Calculated properties

crystal & space group & case & method & mean electron mobility transverse to the applied stress at 300 K [cm²/(V s)] & μ$_p$ at 300 K (isotropic average) [cm²/(V s)] & longitudinal hole mobility μ$_h$ (along the stress, T = 300 K) [cm²/(V s)] & mean transverse hole mobility μ$_h$ (⊥ loading axis, T = 300 K) [cm²/(V s)] & experimental value \\
\hline
GaAlN2 & R3m & -1% uniaxial strain along [11-20] & PBEsol on HSE06 bands with spin–orbit coupling & 1422 & 92.48 & 203.9 & 36.76 & Al0.5Ga0.5N (alloy, P63mc): electron mobility = 33.6 cm²/(V s) (film, doped, 1.4e+18 carriers per cm³, 295 K, Hall mobility, van der Pauw Hall effect); Al0.5Ga0.5N (alloy, wurtzite, P63mc): hole mobility = 2.7 cm²/(V s) (film, 2.2e+17 carriers per cm³, p-type, Mg-doped, on AlN/sapphire template) \\